Simulation summary

[MN15] O12 Pb1 Sn1 Sr8 (R-3): computed band gap = 5.22 eV
[r2SCAN+SOC] AuIn2 (Fm-3m), (311) surface, 11.8 Å film: density of states within about 0.2 eV of the Fermi level = 0.431 states/eV per atom
[r2SCAN] tetragonal copper cadmium germanium selenide: lattice constant a = 5.777 Å, lattice constant c = 11.09 Å, density = 5.638 g/cm³, mean distance to the nearest neighbour = 2.440 Å, shortest distance between two atoms = 2.407 Å [observed: a = 5.748, c = 11.053 Å (tetragonal stannite, diffraction), density = 5.45 g/cm³ (α, stannite type)]
[r2SCAN] Ag1 Ca1 Zn4 (F-43m), Zr atom occupying a Ca lattice site (Zr_{Ca}), 1/4 substitution: density of states within about 0.4 eV of the Fermi level = 0.408 states/eV per atom
[HSE06] Au1 Ni5 Te8 (I-4m2), neutral Te-site vacancy (V_{Te}) (next to 1 Au and 3 Ni), vs. pure elements, 28 atoms/cell (remark: doubtful: it includes the strain energy of another functional's geometry): formation energy = 0.87 eV
[LDA] Al1 Ca6 Ga1 (I4/mmm): density of states within about 0.2 eV of the Fermi level = 0.847 states/eV per atom
[LDA] In1 Pt9 Ti2 (P4/mmm): density of states within about 0.4 eV of the Fermi level = 0.423 states/eV per atom
[HSE06] Al3 Ni1 Pt2 Ti3 (P-62m): elastic constant C33 = 197.1 GPa, elastic constant C44 = 104.0 GPa, highest zone-centre vibration of the computed cell = 367.3 cm⁻¹, Poisson's ratio (Hill average) = 0.300, longitudinal speed of sound in a polycrystal = 5.791 km/s, transverse speed of sound in a polycrystal = 3.098 km/s
[PET-OMAD-S (machine-learned potential)] Cr3Si-type Nb3Si, Li atom occupying a Nb lattice site (Li_{Nb}), 1/24 substitution: substitution energy = 1.05 eV
[rev-vdW-DF2] Mo1 O6 W1 (P-1): energy of mixing from MoO3 and WO3 in the P21/m structure = 3.098 meV/atom
[sX-LDA] Mg1 S3 Zn2(010) slab (Imm2), d_slab = 5.8 Å: computed band gap = 3.36 eV
[PBEsol] Al8 Fe9 In4 (P1): mean distance from In to its 6 nearest neighbours = 2.686 Å
[r2SCAN+D3(BJ)-ATM] barium zirconium oxide (BaZrO3) (I4/mcm), Ge atom occupying an O lattice site (Ge_{O}) (4-fold site), 1/24 substitution: net spin moment of the cell = 2 μB, largest spin moment on one atom = 0.698 μB
[mTASK] monoclinic aluminum orthoniobate, Fe atom occupying an Al lattice site (Fe_{Al}), 12.5% Fe doping: net spin moment of the cell = 5 μB, largest spin moment on one atom = 4.300 μB
[r2SCAN] Ag4 Ge8 Hf1 Nb3 (I4mm): formation energy = -0.17 eV/atom
[PET-OMat-S (machine-learned potential)] Pd2 Y1 Zn4 (P4_2/mnm): volume = 17.2 Å³/atom